* Cr1 N3 Ti2 [I4/mmm], -2.25% biaxial strain in the (001) plane: OFR2 volume 8.9 Å³ per atom
* NaBe2Zn2P3 [R3m], R3m order with 67% unlike pairs: r2SCAN onset of strong absorption (10 per μm) 2.295 eV, reflectance at 589 nm 33.00 %, refractive index at 589 nm 3.688, extinction coefficient at 589 nm 0.200, refractive index at 193 nm 1.424, extinction coefficient at 193 nm 2.744
* α-AgGaO$_{2}$: PBEsol electron effective mass 0.33 electron masses
* U2Fe3Al [P63/mmc]: PBEsol (remark: doubtful) density 13.08 g/cm³, mean distance to the nearest neighbour 2.522 Å, lattice constant a 5.022 Å, lattice constant c 7.793 Å, mean distance from the Fe site to its 12 nearest neighbours 2.681 Å
* As1 Bi1 Mg2 O6 [R3]: PBEsol hole mass (harmonic mean over directions) 2.531 m_e, shear modulus (Hill average) 66.88 GPa, Young's modulus (Hill average) 173.2 GPa, elastic constant C11 255.0 GPa, elastic constant C12 107.1 GPa
* Gd2 O7 Si2 [C2/m]: MS1 volume 13.5 Å³ per atom; vs experiment: Gd2 O7 Si2 (P-1): volume = 12.29 Å³/atom (diffraction)
* MnPt2Al [Cmmm]: PET-OMat-S (machine-learned potential) (remark: not the ground state) volume 14.8 Å³ per atom
* Al1 H6 Rh1 [R$\bar{3}$m]: PET-OMat-S (machine-learned potential) volume 6.9 Å³ per atom